Computed values

Lu₂MgO₄ (No. 139) | LDA | calculated VBM–CBM gap 3.39 eV
YSm (No. 194) | LDA (remark: not the ground state) | near-Fermi-level density of states (DOS, window half-width ≈ 0.2 eV) 2.943 states/eV per atom | Fermi velocity averaged over the Fermi surface 0.986 10⁵ m/s | spin polarisation of the electronic states near the Fermi level 53.50 % | maximum local spin moment 6.463 Bohr magnetons
rock-salt ScN (Fm-3m) | LDA | near-Fermi-level density of states (DOS, window half-width ≈ 0.2 eV) 0.035 states/eV per atom | G_H 172.2 GPa | E_Hill 409.9 GPa | second-order elastic constant C11 445.8 GPa | second-order elastic constant C12 108.0 GPa | second-order elastic constant C44 174.4 GPa
Ge9Sn2Si (Cm), +1.5% uniaxial strain along [001] | SevenNet-l3i5 (machine-learned potential) | total energy per atom referenced to zero strain 1.095 meV per atom | applied uniaxial stress (σ > 0 for tension) 0.929 GPa
delta-tantalum nitride | r²SCAN (remark: doubtful) | DOS(E_F) 0.351 states/eV per atom
W₄Nb (No. 69) | PET-OMat-S (machine-learned potential) | G_H 113.2 GPa | E_Hill 297.7 GPa | Poisson's ratio from the Hill-averaged bulk and shear moduli 0.315 | longitudinal wave velocity of the polycrystalline aggregate 5.017 km s⁻¹ | polycrystalline transverse sound velocity 2.608 km s⁻¹ | Debye temperature (elastic) 341.2 K
TaSiC₂ (No. 156), +1% biaxial strain in the (10-10) plane | SevenNet-l3i5 (machine-learned potential) | total energy per atom referenced to zero strain 2.485 meV per atom | average in-plane normal stress (+ tensile, − compressive) 3.195 GPa
Ir₂MgO₄ (No. 227) | mBJ | calculated VBM–CBM gap 2.51 eV
Al3GaP4 (P-43m), -1.6% biaxial strain in the (111) plane | HSE06@PBE | calculated VBM–CBM gap 2.17 eV
ordered AlTe₀.₂₅Se₀.₂₅S₀.₅ (No. 156), +3% uniaxial strain along [11-20] | MACE-MPA-0+D3(BJ) (machine-learned potential) | mean atomic volume 25.1 A^3/atom
manganese sulfide (No. 166), +1.6% uniaxial strain along [0001] | PBE+rVV10L+U | maximum local spin moment 4.531 Bohr magnetons | total energy per atom referenced to zero strain 1.421 meV per atom | applied uniaxial stress (σ > 0 for tension) 1.696 GPa [experiment: unstrained MnS (α, Fm-3m): ordered moment 5 μB (for Mn, 4.2 K)]
ZnCs₂SeSO₆ (No. 166), +1% biaxial strain in the (0001) plane | PBEsol | mean atomic volume 16.9 A^3/atom
zirconium diphosphide (No. 62), +3% uniaxial strain along [010] | PBE | near-Fermi-level density of states (DOS, window half-width ≈ 0.4 eV) 0.178 states/eV per atom | total energy per atom referenced to zero strain 8.915 meV per atom | applied uniaxial stress (σ > 0 for tension) 5.510 GPa
InGa2AlSe6 (Cm) | PBE (remark: doubtful) | hole effective mass m_h* harmonically averaged over directions 0.854 m_e
VInP₂Cl₂ (No. 6) | r²SCAN | magnetic moment per atom 0.33 μ_B/atom
W₃V₂TiN₆ (No. 44), +1.5% uniaxial strain along [001] | PBE | near-Fermi-level density of states (DOS, window half-width ≈ 0.4 eV) 0.378 states/eV per atom | total energy per atom referenced to zero strain 3.688 meV per atom | applied uniaxial stress (σ > 0 for tension) 8.285 GPa
InPt₄La (No. 216), +1% biaxial strain in the (001) plane | PBEsol | near-Fermi-level density of states (DOS, window half-width ≈ 0.2 eV) 0.472 states/eV per atom | total energy per atom referenced to zero strain 2.320 meV per atom | average in-plane normal stress (+ tensile, − compressive) 1.966 GPa
In₂NP (No. 115) | LDA | G_H 37.44 GPa | E_Hill 99.70 GPa | second-order elastic constant C11 160.9 GPa | second-order elastic constant C12 61.59 GPa | second-order elastic constant C13 82.57 GPa | second-order elastic constant C33 115.7 GPa
HgAg₂SiO₄ (No. 7), -0.8% uniaxial strain along [010] | SevenNet-l3i5 (machine-learned potential) | total energy per atom referenced to zero strain 0.135 meV per atom | applied uniaxial stress (σ > 0 for tension) -0.336 GPa
TaBiSn₂O₆ (No. 25) | PBEsol (remark: doubtful) | hole effective mass m_h* harmonically averaged over directions 1.309 m_e
ordered Cd₀.₂₅Zn₀.₇₅S₀.₇₅Se₀.₂₅ (No. 6), +1% biaxial strain in the (001) plane | PBEsol | total energy per atom referenced to zero strain 1.335 meV per atom | average in-plane normal stress (+ tensile, − compressive) 1.136 GPa
FeNi₃ (No. 139) | PBEsol | mean atomic volume 10.6 A^3/atom [experiment: FeNi3 (Pm-3m): volume 11.14 Å³/atom (diffraction)]
MnSbSe₂I (No. 12), spins alternating (001) planes | r²SCAN | maximum local spin moment 4.424 Bohr magnetons | ΔE vs. FM start -18.05 meV per Mn atom
Sc₂GeHfO₇ (No. 8), -1% biaxial strain in the (001) plane | PBE | mean atomic volume 13.7 A^3/atom
ordered Mo₀.₅W₀.₅Te₁.₅S₀.₅, ultrathin sheet | rev-vdW-DF2 | EA 3.90 eV
tungsten mononitride (No. 12) | PBEsol | mean atomic volume 10.7 A^3/atom [experiment: WN (P-6m2): volume 10.23 Å³/atom (diffraction)]
Ti₂ScYO₆ (No. 14) | PBEsol | calculated VBM–CBM gap 0.00 eV
ordered Sn₀.₅Ge₀.₅O₂ (No. 65), +1% biaxial strain in the (001) plane, other dimensions held | PBEsol | avg. NN distance r_NN 1.943 Å | minimum distance from O to its nearest neighbors 1.905 Å | maximum first-shell bond length around oxygen 2.104 Å
RbOs2O6 (Fd-3m), +3% uniaxial strain along [001] | PBEsol | near-Fermi-level density of states (DOS, window half-width ≈ 0.4 eV) 0.625 states/eV per atom | total energy per atom referenced to zero strain 6.817 meV per atom | applied uniaxial stress (σ > 0 for tension) 5.253 GPa
ordered Sn₀.₆Ge₀.₃Si₀.₁ (No. 160), +0.8% biaxial strain in the (0001) plane | MACE-MPA-0 (machine-learned potential) | total energy per atom referenced to zero strain 0.902 meV per atom | average in-plane normal stress (+ tensile, − compressive) 0.592 GPa
ordered Sn₁.₅Si₀.₅C (No. 156), +2.4% biaxial strain in the (0001) plane, other dimensions held | rVV10 | calculated VBM–CBM gap 0.00 eV
ordered Mg₀.₅Zn₀.₅O (No. 156), -2.4% biaxial strain in the (0001) plane | PBEsol | mean atomic volume 11.5 A^3/atom